SevenNet-0 (machine-learned potential) gives Ni6AgCu [C2/m] (remark: without LO-TO splitting) a highest zone-center phonon frequency of 248 cm⁻¹.

SCAN gives NiAl [R-3m] a calculated band gap of 0.00 eV. As measured, NiAl (CsCl structure, Pm-3m) has a band gap of 0 eV (metallic, no gap).

PBEsol predicts that Sc₂Fe₂CSn₂ [C2/m, monoclinic] (spins alternating (010) planes) has a volume of 16.1 Å³ per atom.

HSE06 gives NbScO₄ [Cmmm, orthorhombic] (+1.6% uniaxial strain along [100], other dimensions held) a calculated smallest direct gap of 3.693 eV and a hole mass (harmonic mean over directions) of 1.997 m_e. Experiment gives unstrained NbScO4 (monoclinic wolframite-type, P2/c) a band gap of 4.8 eV (powder, UV-vis diffuse reflectance).

PBEsol gives SnCd₆S₃Se₄ [Cm, monoclinic] a volume of 21.7 Å³ per atom.

HSE06 gives CsNaBr2 [P4/nmm] (+1.5% biaxial strain in the (001) plane) a mean electron effective mass of 0.37 electron masses.

r2SCAN predicts that NbCs₂I₆ [Fm-3m, cubic] has a volume of 44.0 Å³ per atom.

LDA predicts that Cd4Zn2S3Te3 [P3m1] (remark: doubtful: it includes the strain energy of another functional's geometry) has a formation energy of -0.52 eV per atom.

PET-OMat-S (machine-learned potential) predicts that Ni₇Co₃ [C2/m, monoclinic] has a lowest optical phonon at the zone centre (negative if imaginary) of 131.5 cm⁻¹.

r2SCAN predicts that Ca₂TeF₂ [P-3m1, trigonal] (-0.5% biaxial strain in the (11-20) plane) has a mean electron effective mass of 0.55 electron masses.

r2SCAN gives RuCo₃Ir [R3m, rhombohedral] (remark: doubtful) a formation energy of 0.12 eV per atom.

HISS predicts that pyrite-type PtN₂ (+1.6% biaxial strain in the (001) plane) has a calculated smallest direct gap of 3.100 eV and a hole mass (harmonic mean over directions) of 0.276 m_e.

r2SCAN gives IrSr₂O₄ [P4/mmm, tetragonal] (-3% biaxial strain in the (100) plane, other dimensions held) a largest spin moment on one atom of 1.645 μB, an energy relative to the unstrained cell of 19.32 meV/atom and a mean in-plane stress, positive in tension of -6.355 GPa. Experiment gives unstrained IrSr2O4 (tetragonal layered perovskite, I41/acd) an ordered moment of 0.208 μB (single crystal, for Ir, 4 K, single-crystal neutron diffraction).

HISS gives W₂ZrTaC₄ [P2/m, monoclinic] a calculated band gap of 0.00 eV.

HSEsol predicts that CSe₂ [Pa-3, cubic] (at 0.5 GPa) has a mean electron effective mass of 1.46 electron masses.

BEEF-vdW gives Ni₃Pt₇ [C2/m, monoclinic] (spins alternating (010) planes) (remark: doubtful: it includes the strain energy of another functional's geometry) an energy relative to the ferromagnetic start of 19.32 meV per Ni atom.